## Cu2HgSiTe4 (Fmm2)
LDA results
mean atomic volume: 27.0 A^3/atom

## InAlPAs (R3m), -1% biaxial strain in the (0001) plane
GFN1-xTB (tight binding) results
E_strained − E_unstrained: 1.577 meV atom⁻¹
mean in-plane stress σ∥ (positive = tensile): -0.987 GPa

## MoTaS2Se2 (P3m1)
vdW-DF-C09 results
near-Fermi-level density of states (DOS, window half-width ≈ 0.2 eV): 0.440 states/eV per atom

## RuIr (#221)
PBE results
volumetric mass density: 16.43 g/cc
mean NN distance: 2.680 Å
unit-cell parameter a: 3.095 Å
mean distance d_avg of the 8 nearest atoms from the Ir site: 2.680 Å

## ordered CdS0.5Se0.5 (#160), +0.5% biaxial strain in the (0001) plane
PBEsol results
mean atomic volume: 26.6 A^3/atom

## LiTi2O4 spinel, +4.5% biaxial strain in the (001) plane
GFN1-xTB (tight binding) results
mean atomic volume: 8.2 A^3/atom
observed: unstrained LiTi2O4 (Fd-3m): volume 10.55 Å³/atom (diffraction)

## orthorhombic nickel germanide (#62), -1% biaxial strain in the (010) plane
PET-OMAD-S (machine-learned potential) results
mean atomic volume: 13.0 A^3/atom
observed: unstrained NiGe (Pnma): volume 13.40 Å³/atom (diffraction)

## ordered NaBr0.25Cl0.75 (#221), +4.5% biaxial strain in the (001) plane
PBE results
theoretical minimum direct band gap: 4.494 eV

## BaPbHf2O6 (#123), -0.8% biaxial strain in the (001) plane
r2SCAN+SOC results
mean atomic volume: 14.2 A^3/atom

## ordered Mg0.5Cd0.5Te (#156)
PBEsol results
theoretical band gap: 1.31 eV

## ordered Ga0.25Al0.75N (#156), -0.8% uniaxial strain along [0001]
PET-OMAD-S+D3(BJ) (machine-learned potential) results
mean atomic volume: 10.5 A^3/atom

## ZnV2O6 (C2/m)
PBE results
mean distance d_avg of the 6 nearest atoms from the Zn site: 2.161 Å

## PdNiSi2 (#31)
LDA results
mean atomic volume: 13.0 A^3/atom

## Rb2CrTlF6 (Fm-3m)
vdW-DF-cx results
net magnetic moment μ: 0.30 μ_B/atom

## TiPtSe2Te2, atomically thin sheet
PBEsol results
near-Fermi-level density of states (DOS, window half-width ≈ 0.2 eV): 0.358 states/eV per atom

## Al4PAs2Sb (Pmm2), +2% biaxial strain in the (001) plane
PBEsol results
distance from P to its farthest first-shell neighbor: 2.435 Å
strain perpendicular to the (001) plane: -2.121 %

## Pu2C3-type lanthanum sesquicarbide, -0.8% biaxial strain in the (001) plane
PBE results
volumetric mass density: 6.139 g/cc
mean NN distance: 1.871 Å
smallest first-neighbour distance of lanthanum: 2.686 Å
distance from La to its farthest first-shell neighbor: 3.019 Å
strain perpendicular to the (001) plane: 0.513 %
observed: unstrained La2C3 (I-43d): density 6.08 g/cm³

## BaSr2S3 (#164)
PET-OMat-S (machine-learned potential) results
formation energy from the elements: -2.12 eV per atom

## hafnium disulphide (#29)
PBE results
relative energy E_rel (reference: P42/nmc structure): -129.3 meV atom⁻¹

## cubic perovskite SrNbO3 (#221)
PBE results
mean atomic volume: 13.4 A^3/atom
observed: SrNbO3 (Pnma): volume 13.07 Å³/atom (diffraction)

## PbSi7 (#121)
PBE results
Hill shear modulus: 50.67 GPa
Young's modulus E in the Hill approximation: 124.0 GPa
elastic modulus C11: 125.7 GPa
elastic modulus C12: 49.24 GPa
elastic modulus C13: 49.73 GPa
elastic modulus C33: 125.7 GPa

## Ru4GeSi3 (R3)
revTPSS results
remark: doubtful: the gap is so narrow that the bands may be inverted
average electron effective mass: 1.20 m_e

## ordered CoGe0.5Si0.5 (#4), +1% uniaxial strain along [100]
CHGNet 0.3.0+D3(BJ) (machine-learned potential) results
mean atomic volume: 11.2 A^3/atom

## B20 cobalt monosilicide (#198), +2.4% biaxial strain in the (111) plane, other dimensions held
PET-OMat-S+D3(BJ) (machine-learned potential) results
remark: without LO-TO splitting
highest phonon wavenumber at q = 0 (without LO–TO splitting): 427 cm^-1
observed: unstrained CoSi (P213): highest zone-centre phonon 420 cm⁻¹ (single crystal, infrared reflectivity)